## Rb2Li2SeS in P21/m, 4 + 4 superlattice
PET-OMat-S (machine-learned potential) results
average volume per atom: 25.7 A^3/atom

## infinite-layer CaCoO2 in P4/mmm
GGA-PBE results
average volume per atom: 11.8 A^3/atom

## Ta2Nb2AsP3 in Pm, 2 + 2 superlattice
MACE-MPA-0 (machine-learned potential) results
average volume per atom: 16.0 A^3/atom

## TaNb5C6 in P-62m
GGA-PBEsol results
average volume per atom: 11.0 A^3/atom

## InGaNAs in P3m1
MACE-MPA-0 (machine-learned potential) results
average volume per atom: 19.5 A^3/atom

## Cd2ZnHgSe2Te2 in Pc, 2 + 2 superlattice
Stillinger-Weber (force field) results
average volume per atom: 29.3 A^3/atom

## face-centered cubic ruthenium
GGA-PBE results
average volume per atom: 13.8 A^3/atom
experiment: Ru (P63/mmc): volume 13.55 Å³/atom (diffraction)

## NaLiTaNbO6 in R3, 1 + 1 superlattice
MACE-MPA-0 (machine-learned potential) results
average volume per atom: 11.8 A^3/atom